{"compound": "La2Pd2Ag", "space_group": "Cmmm", "system": "-2% biaxial strain in the (001) plane", "method": "DFT-r2SCAN", "cell length a [angstrom]": 4.123, "cell length b [angstrom]": 14.67, "c-axis lattice parameter [angstrom]": 3.974, "density ρ [g/cm^3]": 8.268, "average nearest-neighbor distance ⟨dNN⟩ [angstrom]": 2.846, "shortest La–neighbor distance in the first coordination shell [angstrom]": 2.986}
{"compound": "CrCo3Sb4", "space_group": "P-3m1", "system": "spins 120° spiral", "method": "DFT (LDA)", "average DOS within approximately ±0.4 eV of the Fermi level [states/eV per atom]": 0.797, "largest local magnetic moment (spin contribution) [Bohr magnetons]": 2.349, "relative energy (ferromagnetic start = 0) [meV per Cr atom]": 122.6}
{"compound": "FeCo7", "space_group": "P-6m2", "method": "AM05", "average DOS within approximately ±0.2 eV of the Fermi level [states/eV per atom]": 0.974, "DOS spin polarization near EF [%]": -55.30, "largest local magnetic moment (spin contribution) [Bohr magnetons]": 2.409}
{"compound": "36H-CSi", "space_group": "P3m1, #156", "method": "SG4", "average electron effective mass [m0]": 0.49, "measured": "CSi (alpha, wurtzite, P63mc): electron mass = 0.6 m_e (300 K)"}
{"compound": "tetragonal BrCN", "space_group": "I4mm, #107", "system": "under 4 GPa pressure", "method": "HSE06+D3", "V/N [Å³/atom]": 20.3}
{"compound": "hexagonal LuTe", "space_group": "P-6m2, #187", "method": "MACE-MPA-0 (machine-learned potential)", "V/N [Å³/atom]": 27.7, "measured": "LuTe (Fm-3m): volume = 26.48 Å³/atom (diffraction)"}
{"compound": "ScAg2GaS4", "space_group": "C2", "system": "I-4 order", "method": "DFT-r2SCAN", "cell length a [angstrom]": 8.107, "cell length b [angstrom]": 11.12, "c-axis lattice parameter [angstrom]": 5.732, "density ρ [g/cm^3]": 4.167, "average nearest-neighbor distance ⟨dNN⟩ [angstrom]": 2.372}
{"compound": "LaTaN2O", "space_group": "P3221", "method": "DFT-HSE06", "energy at which optical absorption first reaches 10 per micrometre [eV]": 2.804, "reflectance at 589 nm [%]": 24.10, "optical constant n at 589 nm": 2.929, "extinction coefficient κ (λ = 589 nm)": 0.000, "optical constant n at 193 nm": 2.411, "extinction coefficient κ (λ = 193 nm)": 1.563}
{"compound": "CaPd4O8", "space_group": "R-3m", "system": "+1.5% biaxial strain in the (0001) plane", "method": "BEEF-vdW", "remark": "doubtful: the average over energy may be far from the value at the Fermi level itself, and can even change the other way", "average DOS within approximately ±0.4 eV of the Fermi level [states/eV per atom]": 0.754}
{"compound": "CuAgAl2Te4", "space_group": "P1", "method": "PET-MAD-S 1.6 (machine-learned potential)", "formation energy from the elements [eV/atom]": -0.39}
{"compound": "tetragonal H4IN", "space_group": "P4/nmm, #129", "method": "optB88-vdW", "V/N [Å³/atom]": 13.5}
{"compound": "rhombohedral GeLiP", "space_group": "R3m, #160", "method": "DFT-PBEsol", "remark": "without LO-TO splitting", "highest optical phonon frequency at Γ [cm^-1]": 367}
{"compound": "rhombohedral Al3In2N3P2", "space_group": "R3m, #160", "system": "under uniaxial strain of +1.5% in the [0001] direction", "method": "DFT-PBEsol", "average DOS within approximately ±0.2 eV of the Fermi level [states/eV per atom]": 0.129, "E_strain [meV per atom]": 2.469, "uniaxial tensile stress (negative in compression) [GPa]": 3.100}
{"compound": "tetragonal Ag2CuSe4Sn", "space_group": "I-4, #82", "method": "SevenNet-l3i5 (machine-learned potential)", "lowest zone-center optical phonon frequency (negative if imaginary) [cm^-1]": 31.30}
{"compound": "monoclinic PtS4Ta", "space_group": "P2/m, #10", "method": "r2SCAN+rVV10", "density ρ [g/cm^3]": 6.973, "average nearest-neighbor distance ⟨dNN⟩ [angstrom]": 2.425, "cell length a [angstrom]": 5.693, "cell length b [angstrom]": 3.512, "c-axis lattice parameter [angstrom]": 6.006, "interaxial angle β in the conventional cell [deg]": 90.31}
{"compound": "orthorhombic Ga4Sb2SnTe", "space_group": "Fmm2, #42", "system": "ordered Fmm2 structure", "method": "DFT-PBEsol", "formation energy from the elements [eV/atom]": -0.10}